Bi2Cr2Fe2O9 in P2_1/c by r2SCAN → net magnetization 0.00 μB per atom
CaRuO3 in Pm-3m, on the lattice of SrRuO3 by PBEsol → net magnetization 0.37 μB per atom
TiCr2Ge6 in C222 by LDA → net magnetization 0.10 μB per atom
KCoNb2O7 in Pmc2_1 by r2SCAN → net magnetization 0.00 μB per atom
CuCdZn2O4 in Pm by PBEsol → net magnetization 0.11 μB per atom
CoCuAl2 in R3m, +3% biaxial strain parallel to (10-10) by PBE → net magnetization 0.27 μB per atom
InCo2Sb in P-6m2 by r2SCAN → net magnetization 0.58 μB per atom
NiFe in C2/m, -0.75% biaxial strain parallel to (100) by PBEsol → net magnetization 1.64 μB per atom [experimental value: unstrained NiFe (alloy, Fm-3m): saturation moment per atom 1.64 μB (magnetic induction)]
Co2RuNi in P-6m2 by LAK (remark: not the ground state) → net magnetization 1.40 μB per atom
MnTe in Cmcm, -2% strain applied along the [010] axis by PBEsol → net magnetization 0.00 μB per atom
CrFe3O6 in R3 by PBE → net magnetization 0.75 μB per atom
TiCo6Si6 in P6/mmm by PBE → net magnetization 0.00 μB per atom
YFe2 in Fd-3m by PBEsol → net magnetization 0.96 μB per atom [experimental value: saturation moment per atom 0.967 μB (cubic, magnetization)]
TaVCo4 in F-43m, -2.4% strain applied along the [001] axis by PBEsol (remark: doubtful) → net magnetization 0.07 μB per atom
FeNi3B2 in Fmm2, +3% strain applied along the [010] axis by LDA (remark: not the ground state) → net magnetization 0.31 μB per atom
Pb3SnRu2O9 in P4/mmm by r2SCAN+rVV10 → net magnetization 0.27 μB per atom
NiWO4 in P2/c, -1% biaxial strain in the (100) plane by PBE → net magnetization 0.33 μB per atom
MnFeCo6 in P4/mmm, +1.2% biaxial strain parallel to (100) by PBEsol (remark: doubtful) → net magnetization 1.29 μB per atom
rutile MnO2, +2.25% strain applied along the [110] axis by PBEsol → net magnetization 0.01 μB per atom
BaCdVO4 in I4mm by PBEsol → net magnetization 0.12 μB per atom
FeTaS4 in Cmmm by PBEsol → net magnetization 0.00 μB per atom
YBaCuFeO5 in P4mm by PBEsol → net magnetization 0.50 μB per atom
K2CoMnF8 in P21/c by r2SCAN → net magnetization 0.00 μB per atom
RePdAgIn in F-43m, lattice fixed to that of MnPdAgIn by PBEsol → net magnetization 0.52 μB per atom
Ag2VF5 in C2/c by PBE+U → net magnetization 0.00 μB per atom
MnCoNi2 in Pmmm, -1% strain applied along the [001] axis by PBEsol → net magnetization 0.00 μB per atom
beta-NiMn by rSCAN → net magnetization 2.33 μB per atom
BiMnO3 in P4mm by PBE → net magnetization 0.00 μB per atom [experimental value: BiMnO3 (phase not stated): saturation moment per atom 0.72 μB (bulk, low temperature, per perovskite unit cell)]
Pb2MnB2O6 in P2_1/c by r2SCAN → net magnetization 0.00 μB per atom
HfWTi2O8 in Cmm2 by MS2 → net magnetization 0.17 μB per atom
TaVGe2 in R-3m by LDA (remark: not the ground state) → net magnetization 0.00 μB per atom
PdFe in Pm-3m, lattice fixed to that of CoFe by PBEsol → net magnetization 1.55 μB per atom [experimental value: unstrained Fe0.5Pd0.5 (alloy, Fm-3m): saturation moment per atom 1.586 μB]